Computed values

MoW7 [P4/mmm] by LAK -> mean density of states in a window of roughly ±0.2 eV centred on EF 0.390 states/eV per atom
Heusler MnCo2Sn, +0.5% biaxial strain in the (111) plane by DFT-r2SCAN -> mean density of states in a window of roughly ±0.2 eV centred on EF 0.453 states/eV per atom, Fermi-surface average of vF 4.727 10⁵ m/s, spin polarization ratio near the Fermi energy 12.93 %, largest atomic spin magnetic moment 3.478 μB, energy relative to the unstrained structure 0.761 meV atom⁻¹, average in-plane stress (tensile positive) 1.830 GPa; vs experiment: unstrained MnCo2Sn (L2_1, Fm-3m): ordered moment 3.6 μB (for Mn)
FeCo4Pt [P6/mmm] by PBEsol+SOC -> mean density of states in a window of roughly ±0.2 eV centred on EF 0.831 states/eV per atom, largest atomic spin magnetic moment 2.678 μB, largest orbital moment magnitude on any atom 0.078 μB
Mn2Fe3Ge [P63/mmc] by DFT-HSE06 -> calculated VBM–CBM gap 0.00 eV
Sr2ZnO3 [P-3m1] by DFT-PBEsol -> calculated VBM–CBM gap 2.44 eV
Na2CN2 [C2/m] by DFT-HSE06 -> calculated VBM–CBM gap 4.28 eV
Mg3CdHfO6 [R3m] by DFT-PBEsol -> cell volume per atom 13.1 Å3/atom
Ga2InP2As [Pmm2] by AM05 (remark: doubtful: it includes the strain energy of another functional's geometry) -> formation enthalpy -0.30 eV atom⁻¹
AuCu5Sn2 [Pmm2] by TPSS -> mean density of states in a window of roughly ±0.2 eV centred on EF 0.263 states/eV per atom
ordered PbS0.4Se0.2Te0.4 [C2/m] by DFT-r2SCAN -> formation enthalpy -0.58 eV atom⁻¹
Y2Zn2In [P4/mbm], on the lattice of Y2Au2In by v2-sregTM -> mean density of states in a window of roughly ±0.2 eV centred on EF 0.708 states/eV per atom
VPt4 [C2/m] by DFT-r2SCAN -> cell volume per atom 14.8 Å3/atom
Ga4Al2N5P [Cm] by DFT-r2SCAN -> cell volume per atom 12.4 Å3/atom
HfB12 [Fm-3m] by BEEF-vdW -> cell volume per atom 7.7 Å3/atom
Y3Sc3AsTe5 [Cm] by r2SCAN+rVV10 -> mean density of states in a window of roughly ±0.4 eV centred on EF 0.488 states/eV per atom
anatase TiO2 [I4_1/amd], +2.25% shear strain between [001] and [100] by DFT-HSE06 -> calculated minimum direct band gap 4.024 eV, mh* (harmonic average over directions) 1.417 m_0, energy relative to the unstrained structure 0.939 meV atom⁻¹, stress in shear 1.190 GPa; vs experiment: unstrained TiO2 (anatase, I41/amd): smallest direct gap 3.5 eV, hole mass 0.8 m_e (298 K)
LiSc2BiO6 [R3], R3 order with 75% unlike pairs by PBE0 -> calculated VBM–CBM gap 4.68 eV
LaNiO6I [P312] by LDA+U -> largest atomic spin magnetic moment 1.758 μB
Ca2GeO4 [P2_1/c] by rigid-ion Morse (force field) -> cell volume per atom 13.3 Å3/atom; vs experiment: Ca2GeO4 (Pnma): volume 14.46 Å³/atom (295 K, diffraction)
TiW7 [P4/mmm] by DFT-PBEsol -> cell volume per atom 15.6 Å3/atom
TiFeRhGe [F-43m], on the lattice of MnFeRhGe by DFT-r2SCAN -> Debye temperature derived from elastic moduli 382.4 K
Sr2AlNbO6 [P4/mmm] by DFT-r2SCAN (remark: doubtful) -> mh* (harmonic average over directions) 1.265 m_0
PdSiTe [Pca2_1] by TM (remark: doubtful: the average over energy may be far from the value at the Fermi level itself, and can even change the other way) -> mean density of states in a window of roughly ±0.4 eV centred on EF 0.212 states/eV per atom
NbB4 [Immm] by RPA@PBEsol (remark: doubtful: it includes the strain energy of another functional's geometry) -> formation enthalpy -0.09 eV atom⁻¹